Calculations on Zn₃CdS₂Se₂ (Pm) with GGA-PBE yield an E_form of -0.68 eV per atom. Calculations on PdNiAlBi (Pmn2₁) with GGA-PBE yield an E_form of -0.33 eV per atom. Calculations on NiCuAl (Cm) with r²SCAN (remark: doubtful: it includes the strain energy of another functional's geometry) yield an E_form of -0.26 eV per atom. Calculations on Ni2Pt2GeSi3 (Pm) with revTPSS (remark: doubtful: it includes the strain energy of another functional's geometry) yield an E_form of -0.55 eV per atom. With GGA-PBE, we obtain for BaSrHfTiO6 (I-4) an E_form of -3.24 eV per atom. Calculations on FeCoPtNi (Cm) with GGA-PBE (remark: doubtful: it includes the strain energy of another functional's geometry) yield an E_form of -0.05 eV per atom. With LDA, we obtain for SrHfBi₄Sb₂ (P4̄m2) an E_form of -0.23 eV per atom. Calculations on YPdGe (F4̄3m) with GGA-PBEsol (remark: doubtful: it includes the strain energy of another functional's geometry) yield an E_form of -0.78 eV per atom. Calculations on Ti2ZrNbO8 (C222) with r²SCAN (remark: doubtful: it includes the strain energy of another functional's geometry) yield an E_form of -3.24 eV per atom. Calculations on Ga₂AlInP₄ (Pm) with GGA-PBE (remark: doubtful: it includes the strain energy of another functional's geometry) yield an E_form of -0.40 eV per atom. Calculations on HfZrTiN3 (Imm2) with r²SCAN (remark: doubtful: it includes the strain energy of another functional's geometry) yield an E_form of -1.89 eV per atom. Calculations on CoPd3Si8 (Pmmm) with LDA (remark: doubtful: it includes the strain energy of another functional's geometry) yield an E_form of -0.37 eV per atom. With PET-OMat-S (machine-learned potential), we obtain for VS₂ (R3̄m) (remark: doubtful: it includes the strain energy of another functional's geometry) an E_form of -0.84 eV per atom. With SevenNet-l3i5+D3(BJ) (machine-learned potential), we obtain for a 2D sheet of WS₂ (P6₃/mmc) (thickness 1 layer) an E_form of -0.87 eV per atom. With GGA-PBE, we obtain for Ba2SnTiO6 (Fm-3m) an E_form of -2.62 eV per atom. Calculations on NbOI₂ (C2) with PBE+D3(BJ) yield an E_form of -1.51 eV per atom. Calculations on Na₂AlInSi₄O₁₂ (C2) with GGA-PBE yield an E_form of -2.56 eV per atom. With GGA-PBEsol, we obtain for ordered Cs₀.₂₅Rb₀.₇₅Cl (Im3̄m) an E_form of -1.95 eV per atom. With PET-OMAD-S+D3(BJ) (machine-learned potential), we obtain for WSeTe (P63mc) an E_form of -0.29 eV per atom. Calculations on Pb5Sn2S4Se3 (Imm2) with GGA-PBE yield an E_form of -0.53 eV per atom. With LDA, we obtain for MgCdZnO₃ (P3m1) (remark: doubtful: it includes the strain energy of another functional's geometry) an E_form of -1.80 eV per atom. With r²SCAN, we obtain for Nb2O5 (Pmmn) an E_form of -2.88 eV per atom. In experiments on Nb2O5 (phase not stated), the formation enthalpy is -1905.8 kJ/mol. Calculations on Na₂PtH₆ (Fm3̄m) with r²SCAN yield an E_form of -0.44 eV per atom. With GGA-PBE, we obtain for HfZrO4 (P21/m) (remark: doubtful: it includes the strain energy of another functional's geometry) an E_form of -3.48 eV per atom. Calculations on β-SnTe with GGA-PBEsol yield an E_form of -0.28 eV per atom. When it is measured, the formation enthalpy is -60.6 kJ/mol (give or take 0.043, at 298 K, by mass spectrometry of the vapour). With r²SCAN, we obtain for Sc₆VTe₂ (P6̄2m) an E_form of -0.62 eV per atom. Calculations on full-Heusler FeCo₂Ge with SevenNet-0 (machine-learned potential) yield an E_form of -0.21 eV per atom. Experiment gives it a formation enthalpy of -46.39 kJ/mol (powder, 298 K, high-temperature direct synthesis calorimetry). With GGA-PBE, we obtain for Zr₂TiNiSi₄ (Pm) (remark: doubtful: it includes the strain energy of another functional's geometry) an E_form of -0.63 eV per atom. Calculations on ordered Ta₀.₅Nb₀.₅N (Amm2) with r²SCAN yield an E_form of -1.37 eV per atom. Calculations on Na₆Mn₂C₂AsPO₁₄ (Pm) with GGA-PBEsol yield an E_form of -1.78 eV per atom. Calculations on LiNbO3 (C2/c) with LAK (remark: doubtful: it includes the strain energy of another functional's geometry) yield an E_form of -2.69 eV per atom. Measurements on LiNbO3 (rhombohedral, R3c) find a formation enthalpy of -1342 kJ/mol (powder, 298 K, oxide melt solution calorimetry with thermochemical cycle). Calculations on Zn3SSe2 (P3m1) with PBEsol+D3(BJ) (remark: doubtful: it includes the strain energy of another functional's geometry) yield an E_form of -0.57 eV per atom.